How well do first-principles methods describe Li2Ce2Ge3 (Cmcm)?

Volume
- calculated, r²SCAN: 20.99 Å³/atom
- expt.: 20.88 Å³/atom (200 K, diffraction)